DFT results

4H-Ag [P63/mmc], -1.5% biaxial strain in the (0001) plane / DFT-LDA / volume 16.0 Å³ per atom [observed: unstrained Ag (P63/mmc): volume 18.04 Å³/atom (diffraction)]
α-Ti [P63/mmc], -0.8% biaxial strain in the (0001) plane / r2SCAN meta-GGA / volume 17.1 Å³ per atom [observed: unstrained Ti (P63/mmc): volume 17.64 Å³/atom (diffraction)]
AlTiN2 [P4/mmm] / DFT (PBEsol) / volume 8.9 Å³ per atom
fluorite calcium difluoride, P = 8 GPa / DFT (PBEsol) / volume 12.3 Å³ per atom [observed: CaF2 (Fm-3m) at ambient pressure: volume 13.59 Å³/atom (diffraction)]
CdCl2-type cadmium dibromide, (0001) plane strained biaxially by +1.2% / PET-OMat-S+D3(BJ) (machine-learned potential) / volume 29.7 Å³ per atom
rosiaite-type lead metaantimonate / DFT-LDA / volume 14.1 Å³ per atom [observed: volume 14.54 Å³/atom (diffraction)]
AlB2N3 [I-4m2], (001) plane strained biaxially by -1.6% / MS2 / volume 7.1 Å³ per atom
Cd2MgSe3 [P3m1] / PET-OMAD-S (machine-learned potential) / volume 27.5 Å³ per atom
Bi2Mg2Ca [P-3m1] / PBEsol+D3(BJ) / volume 28.4 Å³ per atom [observed: volume 29.57 Å³/atom (173 K, diffraction)]
rutile-type iridium(IV) oxide, P = 6 GPa / DFT (PBE) / volume 10.7 Å³ per atom [observed: IrO2 (P42/mnm) at ambient pressure: volume 10.68 Å³/atom (diffraction)]
cubic boron monoarsenide, (111) plane strained biaxially by -1.6% / optB88-vdW / volume 13.6 Å³ per atom [observed: unstrained BAs (F-43m): volume 13.63 Å³/atom (diffraction)]
rock salt caesium bromide [Fm-3m] / DFT (PBEsol) / volume 46.7 Å³ per atom
Pb2AgLa [P4/nmm] / DFT-LDA / volume 25.8 Å³ per atom
ZrTi2C3 [I4/mmm] / PET-MAD-S 1.6 (machine-learned potential) / volume 11.3 Å³ per atom
body-centered tetragonal indium metal, (110) plane strained biaxially by +1% / DFT (PBE) / volume 28.1 Å³ per atom [observed: unstrained In (I4/mmm): volume 25.49 Å³/atom (diffraction)]
BN [F-43m] / WC / volume 5.9 Å³ per atom [observed: volume 5.91 Å³/atom (diffraction)]
IrRu3 [P-6m2] / DFT (PBEsol) / volume 13.5 Å³ per atom
Al3Pt2 [P-3m1], -0.5% [0001] uniaxial strain / DFT (PBEsol) / volume 15.8 Å³ per atom
HfMoVC2 [R3m] / r2SCAN meta-GGA / volume 12.0 Å³ per atom
D019 Ti3Sn [P63/mmc] / DFT (PBEsol) / volume 17.4 Å³ per atom
ZnCa2As2 [I4/mmm] / DFT (PBEsol) / volume 27.2 Å³ per atom
altaite (lead monotelluride) / DFT (PBE) / volume 35.3 Å³ per atom [observed: volume 33.73 Å³/atom (diffraction)]
δ-Ni2Al3 [P-3m1], P = 6 GPa / PET-MAD-S 1.6 (machine-learned potential) / volume 13.0 Å³ per atom
cubic trilithium antimonide, (001) plane strained biaxially by -0.8% / DFT (PBEsol) / volume 17.0 Å³ per atom [observed: unstrained Li3Sb (Fm-3m): volume 17.75 Å³/atom (diffraction)]
KZnP [P-6m2] / AM05 / volume 23.9 Å³ per atom [observed: KZnP (P63/mmc): volume 24.48 Å³/atom (diffraction)]
zinc blende boron monophosphide [F-43m], (110) plane strained biaxially by +0.75% / PET-OMAD-S (machine-learned potential) / volume 11.7 Å³ per atom [observed: unstrained BP (F-43m): volume 11.68 Å³/atom (diffraction)]
Sn2Ni [P-3m1] / DFT (PBE) / volume 21.7 Å³ per atom
fcc lanthanum metal / DFT (PBEsol) / volume 33.3 Å³ per atom [observed: volume 37.30 Å³/atom (diffraction)]
antifluorite Li2Te [Fm-3m] / LDA+SOC / volume 21.6 Å³ per atom [observed: volume 22.93 Å³/atom (diffraction)]
ZnTe (zinc telluride) [F-43m] / DFT-LDA / volume 27.3 Å³ per atom [observed: volume 28.22 Å³/atom (diffraction)]
rutile tin(IV) oxide [P42/mnm], (001) plane strained biaxially by -2.4% / DFT-LDA / volume 11.4 Å³ per atom [observed: unstrained SnO2 (P42/mnm): volume 11.91 Å³/atom (diffraction)]
ZB gallium monoarsenide / DFT (PBE) / volume 24.0 Å³ per atom [observed: volume 22.59 Å³/atom (diffraction)]